Simulation summary

PET-MAD-S 1.6 (machine-learned potential) gives 3C-SiC (F-43m, #216) (at 10 GPa) an atomic volume of 10 Å³/atom. Experimentally, SiC (F-43m) at ambient pressure has a volume of 10.35 Å³/atom (diffraction).
MACE-MPA-0 (machine-learned potential) gives Al3SbAs2 (P3m1) an atomic volume of 25 Å³/atom.
MACE-MPA-0+D3(BJ) (machine-learned potential) predicts that Y2ScInN4 (P2/m) (-1% biaxial strain in the (010) plane) has an atomic volume of 13 Å³/atom.
rev-vdW-DF2 predicts that GeSnO2 (P4mm) has an atomic volume of 16 Å³/atom.
GGA-PBEsol predicts that InGaNAs (R3m, #160) has an atomic volume of 19 Å³/atom.
MACE-MPA-0 (machine-learned potential) gives beta-V2N (P-31m, #162) an atomic volume of 11 Å³/atom.
TPSS gives CuAu-I ordered In0.5Ga0.5As an atomic volume of 26 Å³/atom.
PET-OMAD-S (machine-learned potential) predicts that orthorhombic NiGe (Pnma) (+2% biaxial strain in the (010) plane) has an atomic volume of 13 Å³/atom. Experimentally, unstrained NiGe (Pnma) has a volume of 13.40 Å³/atom (diffraction).
GGA-PBEsol gives chalcopyrite CuGaS2 (I-42d) (+1.2% biaxial strain in the (100) plane) an atomic volume of 19 Å³/atom. In experiments on unstrained CuGaS2 (I-42d), the volume is 18.75 Å³/atom (diffraction).
GGA-PBE predicts that body-centered cubic Au has an atomic volume of 18 Å³/atom. Measurements on Au (Fm-3m) find a volume of 16.88 Å³/atom (293 K, diffraction).
GFN1-xTB (tight binding) gives WTi2VS8 (Cmm2) (+2.4% biaxial strain in the (001) plane) (remark: doubtful: it relaxed to a cell whose proportions differ from the given one's by over 8%) an atomic volume of 19 Å³/atom.
PET-OMAD-S (machine-learned potential) gives the barium strontium titanium oxide Ba2SrTi3O9 (Amm2, #38) (+0.8% biaxial strain parallel to (001)) an atomic volume of 13 Å³/atom.
SevenNet-l3i5 (machine-learned potential) predicts that the hafnium zirconium titanium nitride HfZr3Ti2N6 (P-3m1, #164) (+1% axial strain in the [11-20] direction) has an atomic volume of 11 Å³/atom.
GGA-PBE gives anti-CdCl2-type Cs2O (-3.6% biaxial strain parallel to (0001)) an atomic volume of 36 Å³/atom. Experimentally, unstrained Cs2O (R-3m) has a volume of 33.10 Å³/atom (diffraction).
PBE+D3(BJ) predicts that antifluorite Mg2Pb (at 2 GPa) has an atomic volume of 25 Å³/atom. In experiments on Mg2Pb (Fm-3m) at ambient pressure, the volume is 26.38 Å³/atom (293 K, diffraction).
PW91 predicts that ordered HgS0.5Te0.5 (P3m1, #156) has an atomic volume of 32 Å³/atom.
GGA-PBEsol predicts that the tantalum ruthenium oxide TaRuO4 (P21/c, #14) has an atomic volume of 10 Å³/atom.
PET-MAD-S 1.6 (machine-learned potential) gives Li2Pt5Zn5 (Cmm2) an atomic volume of 17 Å³/atom.
GGA-PBEsol predicts that the cesium tungsten oxide CsW3O9 (P6/mmm, #191) (at 2.5 GPa) has an atomic volume of 14 Å³/atom.
MEAM (force field) predicts that intermetallic MnFe2 (Fmmm, #69) (-1.5% biaxial strain parallel to (001)) has an atomic volume of 12 Å³/atom.
GGA-PBEsol predicts that Th3Ge2 (P4/mbm) has an atomic volume of 26 Å³/atom. Measurements on it find a volume of 26.51 Å³/atom (diffraction).
r²SCAN predicts that intermetallic Ta2Ag (Cmmm, #65) has an atomic volume of 18 Å³/atom.
PET-OMAD-S+D3(BJ) (machine-learned potential) predicts that the potassium palladium chloride K2PdCl4 (P4/mmm, #123) (-0.75% biaxial strain parallel to (001)) has an atomic volume of 26 Å³/atom. Measurements on unstrained K2PdCl4 (P4/mmm) find a volume of 28.77 Å³/atom (diffraction).
rigid-ion Morse (force field) gives Sr2ZrTiO6 (P4mm) (remark: doubtful) an atomic volume of 13 Å³/atom.